rev-vdW-DF2 run on NaIn2GaI4 in No. 10, uniaxially strained by +1.5% along [001], zero transverse strain finished: E_strained − E_unstrained = 0.741 meV/atom, axial stress under uniaxial loading (tensile positive) = 0.394 GPa
WC run on Pt6AuMn in No. 225 (remark: not the ground state; doubtful) finished: DOS near EF (about ±0.2 eV) = 1.021 states/eV per atom
PBEsol+DMFT run on Sc2NbPt6Ni3 in No. 12 finished: largest local d moment surviving at long times in the paramagnet = 0.130 Bohr magnetons, maximum instantaneous local moment of a d shell = 1.719 Bohr magnetons, quasiparticle mass enhancement factor m*/mb = 1.375
PET-OMAD-S (machine-learned potential) run on AgAl in No. 51 finished: mean atomic volume = 16 A^3/atom [measured: AgAl (R-3m): volume = 17.18 Å³/atom (diffraction)]
r2SCAN+rVV10 run on Pb2SnI6 in No. 12 finished: min. optical phonon freq. at Γ (imag. as negative) = 20.32 cm^-1
r2SCAN+SOC run on TaNi in P4/mmm finished: theoretical energy gap = 0.0 eV
HSE12 run on Nb2MoO8 in Cmm2 finished: theoretical energy gap = 2.9 eV
vdW-DF run on Ni3Cu in No. 123 finished: net magnetic moment μ = 0.4 μB per atom
r2SCAN meta-GGA run on LaHfAu2Ga2 in No. 187 finished: ρ × λ parallel to the c axis = 13.42 10⁻¹⁶ Ω m²
DFT (PBEsol) run on ZrTiN2 in No. 59 finished: compression modulus = 275 GPa
revTPSS run on MgRuO4 in Pnc2 finished: theoretical energy gap = 0.0 eV
SG4 run on Co2PtNiAlSi in I212121, -0.5% biaxial strain in the (100) plane finished: DOS near EF (about ±0.4 eV) = 0.987 states/eV per atom, E_strained − E_unstrained = 0.575 meV/atom, ⟨σ∥⟩ (tension positive) = -1.331 GPa
PET-OMat-S (machine-learned potential) run on Mg6CuZn in I4/mmm finished: mean atomic volume = 20 A^3/atom
BEEF-vdW run on Sc5Nb2O12 in No. 12 finished: mean atomic volume = 12 A^3/atom
r2SCAN meta-GGA run on Ca2N2F in No. 15 (remark: without LO-TO splitting) finished: highest Γ-point phonon frequency = 1249 cm^-1
HSE06 hybrid DFT run on Al4Se5S in No. 1 finished: ΔHf = -1.0 eV/atom
r2SCAN meta-GGA run on Mg2GeZnO4 in Pmm2, on the lattice of Mg2SnZnO4 finished: ⟨dNN⟩ = 2.052 Å, mean distance between the germanium site and the 4 closest atoms = 2.147 Å
DFT-LDA run on CaLi in Pm-3m finished: DOS near EF (about ±0.2 eV) = 0.958 states/eV per atom, ⟨vF⟩ = 5.032 10⁵ m/s
HSE06+D3 run on YFI2 in No. 194 finished: theoretical minimum direct energy gap = 3.614 eV
DFT (PBEsol) run on In2Ga2AsSb3 in Pmm2, +2% biaxial strain in the (100) plane, other dimensions held finished: E_strained − E_unstrained = 8.192 meV/atom, ⟨σ∥⟩ (tension positive) = 2.133 GPa
PET-OMat-S (machine-learned potential) run on CoAu2In2 in P3m1 finished: ΔHf = 0.0 eV/atom
DFT-LDA run on BaAgAuGa2 in No. 44 finished: DOS near EF (about ±0.2 eV) = 0.388 states/eV per atom
DFT (PBEsol) run on CoPt in No. 166, at the lattice parameters of RhPt finished: ⟨dNN⟩ = 2.598 Å, mean distance between the cobalt site and the 12 closest atoms = 2.660 Å
HSE06 hybrid DFT run on Sc4OSe3 in No. 65 (remark: doubtful: the average over energy may be far from the value at the Fermi level itself, and can even change the other way) finished: DOS near EF (about ±0.2 eV) = 0.248 states/eV per atom
PET-MAD-S 1.6 (machine-learned potential) run on RhPdZnAl in No. 99, under uniaxial strain of +1.5% in the [110] direction finished: E_strained − E_unstrained = 1.849 meV/atom, axial stress under uniaxial loading (tensile positive) = 2.994 GPa
PET-OMAD-S (machine-learned potential) run on ScAuZnIn in F-43m finished: ΔHf = -0.5 eV/atom
DFT (PBEsol) run on AgAlSiSe4 in No. 82, uniaxially strained by +2% along [001], zero transverse strain (remark: without LO-TO splitting) finished: highest Γ-point phonon frequency = 410 cm^-1
HSE06 hybrid DFT run on HgZn3Se2Te2 in No. 6 finished: min. optical phonon freq. at Γ (imag. as negative) = 29.47 cm^-1
DFT-LDA run on La2YF3At6 in No. 8 (remark: doubtful: it includes the strain energy of another functional's geometry) finished: mixing energy relative to LaFAt2 and YFAt2 in the R3m structure = 3.961 meV/atom
BEEF-vdW run on VAuGa in No. 189 (remark: not the ground state) finished: theoretical energy gap = 0.0 eV
DFT (PBEsol) run on Mg3AlN3 in No. 123 finished: ΔHf = -0.6 eV/atom
DD-PBE0 run on Sr2PbS4 in No. 11, at the lattice parameters of Sr2GeS4 finished: theoretical minimum direct energy gap = 2.102 eV